With DFT (r2SCAN), we obtain for Hf2Rh2SiTe [P-4m2] a volume per atom of 19.3 Å³/atom.
Calculations on Li₂AlCrO₄ [C2/m] with r2SCAN+U yield a volume per atom of 8.4 Å³/atom.
With r2SCAN+rVV10, we obtain for NeMoI3 [P-6] a volume per atom of 35.4 Å³/atom.
With DFT (r2SCAN), we obtain for CsZn4As3 [P4/mmm] a volume per atom of 23.3 Å³/atom. When CsZn4As3 (P4/mmm) is measured, the volume is 23.08 Å³/atom (200 K, diffraction).
With r2SCAN+rVV10, we obtain for CsTaSe₃ [P6₃mc] a volume per atom of 30.1 Å³/atom.
With DFT (r2SCAN), we obtain for Y₃Rh [Pnma] a volume per atom of 27.3 Å³/atom.
With DFT (r2SCAN), we obtain for BaIr₂Sb₂ [P3₂21] a volume per atom of 25.9 Å³/atom.
With DFT (r2SCAN), we obtain for BaAl₃Ge₃ [Pm3̄n] a volume per atom of 25.1 Å³/atom.
Calculations on TiOSe [P213] with r2SCAN+rVV10 yield a volume per atom of 14.1 Å³/atom.
Calculations on CdGeP₂ chalcopyrite with r2SCANh yield a volume per atom of 22.3 Å³/atom. When CdGeP2 (I-42d) is measured, the volume is 22.15 Å³/atom (diffraction).
Calculations on Tl₂SnS₃ [Cmc2₁] with DFT (r2SCAN) yield a volume per atom of 28.9 Å³/atom. Experimentally, Tl2SnS3 (C2/m) has a volume of 27.15 Å³/atom (diffraction).
With r2SCAN+U, we obtain for MgF₂ [R3̄] a volume per atom of 17.6 Å³/atom. Experiment gives MgF2 (P42/mnm) a volume of 10.73 Å³/atom (diffraction).
With r2SCAN+rVV10, we obtain for K2PdBi2 [Cmmm] a volume per atom of 32.3 Å³/atom.
Calculations on Cs₂HfF₆ [Fm3̄m] with DFT (r2SCAN) yield a volume per atom of 21.7 Å³/atom. In the lab, Cs2HfF6 (P-3m1) shows a volume of 19.65 Å³/atom (diffraction).
Calculations on TlFeSe₂ [C2/m] with DFT (r2SCAN) yield a volume per atom of 27.2 Å³/atom. In the lab, it shows a volume of 25.75 Å³/atom (diffraction).
Calculations on Ra(N₃)₂ [C2/m] with DFT (r2SCAN) yield a volume per atom of 18.2 Å³/atom.
With DFT (PBE), we obtain for Cs₆Pd₂Pt [P3̄m1] a volume per atom of 49.8 Å³/atom.
Calculations on As₅N₂S₈Cl₅ [P1] with r2SCAN+D4 yield a volume per atom of 25.5 Å³/atom.
Calculations on Tl₄MnI₆ [Im3̄m] with r2SCAN+U+rVV10 yield a volume per atom of 42.8 Å³/atom.
With r2SCAN+U, we obtain for K₅Co₂F₁₂ [C2/m] a volume per atom of 16.2 Å³/atom.
With DFT (r2SCAN), we obtain for Tc₅SiB₂ [I4/mcm] a volume per atom of 11.8 Å³/atom.
With DFT (PBE), we obtain for K₂CuVSe₄ [Fddd] a volume per atom of 28.7 Å³/atom. As measured, it has a volume of 27.39 Å³/atom (293 K, diffraction).
Calculations on RbB₃O₅ [P2₁2₁2₁] with r2SCAN+rVV10 yield a volume per atom of 12.0 Å³/atom. When it is measured, the volume is 12.75 Å³/atom (diffraction).
With DFT (r2SCAN), we obtain for KTlAlF₅ [P6̄m2] a volume per atom of 17.1 Å³/atom.